DFT results

Hf2TaC3 (I4/mmm, tetragonal) / PET-MAD-S 1.6 (machine-learned potential) / Voigt–Reuss–Hill shear modulus 164.6 GPa / Young's modulus (Voigt–Reuss–Hill average) 399.6 GPa / C11 442.1 GPa / C12 181.7 GPa / C13 72.93 GPa / C33 557.3 GPa
K4AgAlSn2 (C2/m, monoclinic) / revPBE / E_f -0.2 eV atom⁻¹
Sb4Se5S, two-dimensional structure, +1.6% in-plane uniaxial strain perpendicular to the shortest lattice vector / PBE / electron affinity 4.7 eV
BiSbTe3, two-dimensional structure, -1.5% in-plane biaxial strain / PBEsol (remark: without LO-TO splitting) / maximum zone-center phonon frequency (no LO-TO splitting) 177 cm^-1
TiNbAl6 (C2/m), -3.6% biaxial strain in the (100) plane / PBEsol / a-axis lattice constant 9.449 Å / b 3.681 Å / c-axis lattice parameter 7.369 Å / density ρ 4.261 g/cm^3 / nearest-neighbor distance averaged over all atoms 2.598 Å / shortest Al–neighbor distance in the first coordination shell 2.584 Å
δ-MoN (P63mc, hexagonal), (0001)-plane biaxial strain: -2% / PBE / average DOS within approximately ±0.4 eV of the Fermi level 0.426 states/eV per atom
Sc4In3YN8 (Pm, monoclinic), (001)-plane biaxial strain: -1.6% / HSE06 / calculated E_g 1.9 eV
Bi2O2Se (I4/mmm) / PBEsol / cell volume per atom 18 Å³ per atom [experiment: volume = 18.49 Å³/atom (diffraction)]
Pt4Pd (R-3m) / EAM (force field) / cell volume per atom 15 Å³ per atom
PbGe (I-4m2, tetragonal) / PBE / average electron speed at the Fermi level 11.19 10⁵ m/s
Sb4S3Se3, two-dimensional structure / HSE06 / ionization potential 5.9 eV
AlB3N3As (Pmm2) / MACE-MPA-0 (machine-learned potential) (remark: doubtful: it includes the strain energy of another functional's geometry) / E_f -0.3 eV atom⁻¹
Ga6N5P (Cm, monoclinic) / GFN1-xTB (tight binding) / lowest zone-center optical phonon frequency (negative if imaginary) 57.41 cm^-1
ZnSnS2 (P4mm, tetragonal) / optB86b-vdW / average electron speed at the Fermi level 4.185 10⁵ m/s
TiOHCl (Pmm2, orthorhombic) / MACE-MPA-0 (machine-learned potential) / cell volume per atom 13 Å³ per atom
CuSe, two-dimensional structure / r2SCAN / work function 5.9 eV
FePtNi2 (Pmmm) / LDA / longest Pt–neighbour distance in the first coordination sphere 2.587 Å
TaWS4 (P-3m1, trigonal) / r2SCAN+D3(BJ) / a-axis lattice constant 3.245 Å / c-axis lattice parameter 24.60 Å / density ρ 7.297 g/cm^3 / nearest-neighbor distance averaged over all atoms 2.435 Å
Pb2ZrTiO6 (P4/mmm, tetragonal), P = 3 GPa / r2SCAN+rVV10 / cell volume per atom 13 Å³ per atom
Fe (Fm-3m, cubic) / LDA (remark: doubtful) / average DOS within approximately ±0.2 eV of the Fermi level 1.599 states/eV per atom / average electron speed at the Fermi level 3.825 10⁵ m/s
inverse Heusler Mn2CoSi / MACE-MPA-0 (machine-learned potential) / E_f -0.4 eV atom⁻¹
Pb2ScNbO6 (P4/mmm), on the lattice of Ca2ScNbO6 / r2SCAN / calculated E_g 1.7 eV [experiment: unstrained Pb2ScNbO6 (alloy, Pm-3m): band gap = 3.2 eV (optical absorption edge)]
AgWP2Se6 (C2, monoclinic) / LDA / cell volume per atom 23 Å³ per atom
β-Si3N4, relaxed from P63/m / PBE0@PBE / calculated E_g 6.4 eV [experiment: Si3N4 (amorphous): band gap = 5.0 eV (approximate value)]